Calculated properties

## tetragonal Mn2WGe in I4/mmm, tetragonal
r²SCAN results
average volume per atom: 14.2 Å³/atom

## TlGaCl4 in P21/m
r²SCAN+rVV10 results
average volume per atom: 30.5 Å³/atom

## tetragonal La5SnTe4 in I4/m, tetragonal
r²SCAN+rVV10 results
average volume per atom: 34.2 Å³/atom

## tetragonal CaNi4Ga4 in P4_2/nmc, tetragonal
r²SCAN results
average volume per atom: 14.6 Å³/atom

## tetragonal Ca2Pd3CuAl4 in P-4m2, tetragonal
r²SCAN results
average volume per atom: 18.7 Å³/atom

## orthorhombic Nb3MnRh4 in Pmma, orthorhombic
r²SCAN results
average volume per atom: 15.2 Å³/atom

## orthorhombic Zr3RhPt2Zn2Al in Amm2, orthorhombic
r²SCAN results
average volume per atom: 17.3 Å³/atom

## monoclinic Ba6Ge2ON in P2_1/c, monoclinic
r²SCAN+rVV10 results
average volume per atom: 30.9 Å³/atom

## monoclinic Rb3Tb2DyTe6 in C2/m, monoclinic
r²SCAN+rVV10 results
average volume per atom: 36.8 Å³/atom

## BaSiB2Se6 in P1
r²SCAN results
average volume per atom: 22.8 Å³/atom

## monoclinic K2USb2Se6 in C2/m, monoclinic
r²SCAN+rVV10 results
average volume per atom: 31.4 Å³/atom

## orthorhombic C2H2Cl2Cu2N3 in Pnna, orthorhombic
r²SCAN+rVV10 results
average volume per atom: 12.9 Å³/atom
experiment: volume 13.10 Å³/atom (90 K, diffraction)

## orthorhombic PrMgSn in Pnma, orthorhombic
r²SCAN results
average volume per atom: 27.5 Å³/atom

## tetragonal Cr2Fe5SiB2 in P4/mbm, tetragonal
r²SCAN results
average volume per atom: 9.9 Å³/atom

## monoclinic MgPd3Ag in C2/c, monoclinic
r²SCAN results
average volume per atom: 15.6 Å³/atom

## Ni5PtAl2 in Pbam
r²SCAN results
average volume per atom: 11.7 Å³/atom